Computed values

[PBEsol] C40 CrSi2, uniaxial strain ∥ [0001]: -3.6% (remark: without LO-TO splitting): highest Γ-point phonon frequency = 516 1/cm; vs experimental value: CrSi2 (P6222): highest zone-centre phonon 456 cm⁻¹ (the highest Raman-active mode, at 295 K, by Raman spectroscopy, on a single crystal)
[HSE06] Ta-W-Mo compound Ta2WMo (P4/mmm): near-Fermi-level density of states (DOS, window half-width ≈ 0.4 eV) = 0.665 states/eV per atom
[TPSS] Ti-Ru-Ag-Pt compound TiRuAgPt (Pmmm): E_f = -0.29 eV atom⁻¹
[r2SCAN] Lu2Si2O7 (C2/m), +3% biaxial strain in the (100) plane: strain energy per atom = 15.87 meV atom⁻¹, average in-plane stress (σ_xx + σ_yy)/2 (tensile > 0) = 6.746 GPa
[rev-vdW-DF2] RuSi2Al6 (P-62m) (remark: doubtful: it includes the strain energy of another functional's geometry): E_f = -0.18 eV atom⁻¹
[r²SCAN+SOC] Ca4As2HI (R-3m): average volume per atom = 26.7 A^3/atom
[AM05] calcium aluminum oxide Ca3AlO (Pm-3m), uniaxial strain ∥ [110]: +1% (remark: doubtful: the k-mesh, or the interpolation on it, may be too coarse): average volume per atom = 22.3 A^3/atom
[HISS] Mg-Ag compound Mg5Ag (R32), in the Mg5In lattice: near-Fermi-level density of states (DOS, window half-width ≈ 0.2 eV) = 0.264 states/eV per atom
[PBEsol+D3(BJ)] alpha-Sn (Fd-3m): average volume per atom = 33.7 A^3/atom; vs experimental value: volume 34.19 Å³/atom (diffraction)
[r2SCAN] W-Ru-Co-Ni compound WRuCoNi (Pmmm): average volume per atom = 12.5 A^3/atom
[HLE17] Mn-Co-Tl-In compound MnCo4Tl2In (Pmmm): near-Fermi-level density of states (DOS, window half-width ≈ 0.2 eV) = 0.802 states/eV per atom, electron spin polarization in an energy window around E_F = -62.42 %, maximum site-projected spin moment = 3.902 Bohr magnetons
[LDA] CuPt-ordered Ga2AsP: average volume per atom = 20.9 A^3/atom
[SevenNet-0 (machine-learned potential)] Zr2Nb2CN (P2/m): bulk modulus = 166 GPa
[PBEsol+D3(BJ)] calcium sulfide CaS2 (Immm): average volume per atom = 21.6 A^3/atom
[TASK] InGaN2 (P-4m2), +2% biaxial strain in the (100) plane: calculated band-gap energy = 0.89 eV; vs experimental value: In0.5Ga0.5N (alloy, wurtzite, P63mc): band gap 1.75 eV (film, 295 K, optical absorption)
[r2SCAN] Ba3As2P4N8O6 (P-1), uniaxial strain ∥ [001]: -1.2%: strain energy per atom = 1.003 meV atom⁻¹, uniaxial normal stress (compression negative) = -1.961 GPa
[r²SCAN+D3(BJ)-ATM] scandium gallium nitride ScGa4N5 (I4/m): minimum optical phonon frequency ω_min at the Γ point (imaginary modes negative) = 61.72 1/cm, ε_∞ (isotropic average) = 7.793, long-wavelength refractive index n_∞ averaged over polarisation directions = 2.792, birefringence (n_e − n_o) = -0.004
[PBEsol] zirconium tin oxide ZrSn5O3 (P31m) (remark: doubtful): near-Fermi-level density of states (DOS, window half-width ≈ 0.2 eV) = 0.481 states/eV per atom
[PBEsol] gallium aluminum nitride GaAlN2 (P-4m2), (001) biaxial strain, ε = +0.8%: average volume per atom = 11.0 A^3/atom
[r²SCAN+SOC] In-Sn compound InSn (P4/mmm), uniaxial strain ∥ [100]: -1%: near-Fermi-level density of states (DOS, window half-width ≈ 0.2 eV) = 0.485 states/eV per atom, average v_F = 11.71 10⁵ m/s
[GFN1-xTB (tight binding)] SiGe7 (P-4m2) (remark: without LO-TO splitting): highest Γ-point phonon frequency = 313 1/cm
[PBEsol+SOC] cerium palladium phosphide CePdP (P63/mmc): near-Fermi-level density of states (DOS, window half-width ≈ 0.2 eV) = 2.701 states/eV per atom, maximum site-projected spin moment = 0.682 Bohr magnetons, maximum absolute site-resolved orbital moment m_orb = 0.497 Bohr magnetons
[optB86b-vdW] InAuCu2Sn8 (I4/mmm) (remark: doubtful: it includes the strain energy of another functional's geometry): E_f = 0.01 eV atom⁻¹
[AM05] Mg4YSc3Ir2 (Amm2), -2.25% biaxial strain in the (010) plane: near-Fermi-level density of states (DOS, window half-width ≈ 0.2 eV) = 0.539 states/eV per atom, strain energy per atom = 5.671 meV atom⁻¹, average in-plane stress (σ_xx + σ_yy)/2 (tensile > 0) = -1.966 GPa
[PBEsol+SOC] Cu-Ag compound CuAg3 (Pm-3m): near-Fermi-level density of states (DOS, window half-width ≈ 0.2 eV) = 0.264 states/eV per atom
[PBEsol] Ta2CuPdAl2 (C2/m): average volume per atom = 14.7 A^3/atom
[r2SCAN] magnesium molybdenum oxide Mg2MoO5 (Cmcm): maximum phonon frequency at Γ (simulation cell) = 859.6 1/cm
[OFR2] tantalum tungsten nitride Ta2WN3 (P-62c): E_f = -0.95 eV atom⁻¹
[PBEsol] Cu2PtNiAl2 (P4mm): minimum optical phonon frequency ω_min at the Γ point (imaginary modes negative) = 104.7 1/cm
[PBEsol+D3(BJ)] Be2Mg2STe3 (Pmm2): harmonic average of the effective mass of holes over crystal directions = 0.376 m₀
[MVS] francium cesium silver telluride FrCsAg2Te2 (P-3m1): calculated band-gap energy = 1.63 eV
[rev-vdW-DF2] YBiOS2 (Ima2) (remark: doubtful: it includes the strain energy of another functional's geometry): E_f = -1.79 eV atom⁻¹